Computed values

formula & space group & system & functional & calculated smallest direct gap [eV] & experimental value \\
\hline
PbTiO$_2$S & Pmm2, orthorhombic & - & LDA+U & 1.084 & - \\
BeZn$_3$S$_4$ & P3m1, trigonal & biaxial ε$_∥$ = +2%, (11$\bar{2}$0) plane & AM05 & 2.325 & - \\
NaMn$_2$InTe$_4$ & I$\bar{4}$2m, tetragonal & +4.5% axial strain in the [110] direction & r2SCAN meta-GGA & 2.055 & - \\
In$_2$GaP$_3$ & I$\bar{4}$m2, tetragonal & - & HSE06+D3(BJ) & 1.483 & - \\
lanthanum lutetium oxide (LaLuO$_3$) & P3m1, trigonal & with the lattice vectors of LaScO$_3$ & DFT (PBE) & 4.489 & LaLuO3 (Pnma): optical gap 5.6 eV (at an unstated temperature, on a single crystal) \\
KLaSn$_2$O$_6$ & I$\bar{4}$2m, tetragonal & - & mBJ & 3.027 & - \\
famatinite Ga$_{0.75}$Al$_{0.25}$As & - & biaxial ε$_∥$ = +1.5%, (100) plane & GLLB-SC & 1.249 & Ga0.75Al0.25As (alloy, F-43m): band gap 1.81 eV (film, 300 K, direct, reflectivity) \\
B1 lithium chloride & - & at 6 gigapascals & GW (G₀W₀@LDA) & 9.870 & LiCl (NaCl structure, Fm-3m) at ambient pressure: band gap 9.4 eV \\
ordered Mg$_{0.75}$Zn$_{0.25}$O & Cm, monoclinic & - & r2SCAN meta-GGA & 2.996 & - \\
WMoSe4 & P-6m2 & +1.2% biaxial strain in the (0001) plane & PBE+D3(BJ) & 1.212 & unstrained WMoSe4 (alloy, P63/mmc): smallest direct gap 1.56 eV (optical absorption at room temperature) \\
PbCdS$_2$ & Cm, monoclinic & - & LAK & 1.820 & - \\
YScSi$_2$O$_7$ & C2, monoclinic & +3% biaxial strain in (010), no Poisson relaxation & DFT (PBE) & 4.743 & - \\
NbF5 & I4/m & on the lattice of BiF5 & r²SCAN+rVV10 & 4.968 & - \\
cubic BaCl2 & Fm-3m & - & DFT-LDA & 5.341 & - \\
HfPtS2Se2 & Pm & +1.5% shear strain between [010] and [100] & HSE06@PBE & 1.440 & - \\
ScYGaN$_3$ & P3m1, trigonal & - & DFT (PBE) & 1.847 & - \\
Cs3LuCl3Br3 & R3m & - & PBE0@PBE & 6.343 & - \\
cubic perovskite yttrium monoaluminate & - & - & r2SCAN meta-GGA & 3.980 & - \\
SnSi3 & P-4m2 & -1.5% biaxial strain in the (001) plane & PBE0 & 1.865 & - \\
ordered Cd$_{0.5}$Zn$_{0.5}$Ga$_2$O$_4$ & F$\bar{4}$3m, cubic & - & MS2 & 2.127 & - \\
CuPt-ordered In$_{0.5}$Al$_{0.5}$P & R3m, rhombohedral & at 0.5 gigapascals & GW (G₀W₀@PBEsol) & 2.376 & In0.5Al0.5P (zincblende random alloy, F-43m): smallest direct gap 2.6 eV (film, low-temperature optical absorption) \\
dimagnesium silicate (Mg$_2$SiO$_4$) & P$\bar{3}$m1, trigonal & - & PBE+D3 & 4.832 & Mg2SiO4 (forsterite, olivine, Pnma): band gap 8.8 eV (approximate) \\
CaF2 & P42/mnm & +3.6% biaxial strain in the (001) plane, other dimensions held & GW (G₀W₀@PBEsol) & 10.09 & unstrained CaF2 (Fm-3m): smallest direct gap 12.1 eV (far-UV reflectance) \\
ordered Hf$_{0.25}$Zr$_{0.75}$O$_2$ & Amm2, orthorhombic & biaxial ε$_∥$ = -2%, (001) plane & PW91 & 4.284 & - \\
wurtzite AlAs & P63mc & - & GW (G₀W₀@PBE) & 2.581 & AlAs (zinc blende, F-43m): smallest direct gap 2.9 eV (photoresponse of surface barrier contact) \\
HgMg$_2$SSe$_2$ & Imm2, orthorhombic & - & DFT (PBE) & 1.121 & - \\
silicon(IV) oxide (SiO$_2$) & Cc, monoclinic & at 4 gigapascals & HSE06@PBE & 7.788 & SiO2 (P42/mnm) at ambient pressure: optical gap 8.75 eV (single crystal, 290 K, optical absorption threshold) \\
caesium aluminate (CsAlO$_2$) & Fd$\bar{3}$m, cubic & - & HSE06@PBE & 5.952 & - \\
Cd6TeS3Se2 & Cm & +1% biaxial strain in the (001) plane, other dimensions held & DFT (PBE) & 0.427 & - \\
Ga$_2$AlBAs$_4$ & Pm, monoclinic & +1.5% axial strain in the [100] direction & DFT (PBE) & 0.559 & - \\
CaPbF$_4$ & R$\bar{3}$m, rhombohedral & biaxial ε$_∥$ = -1%, (0001) plane & HSE06@PBE & 6.184 & - \\
Y2BiSbO7 & Imma & - & DFT (PBE) & 2.798 & - \\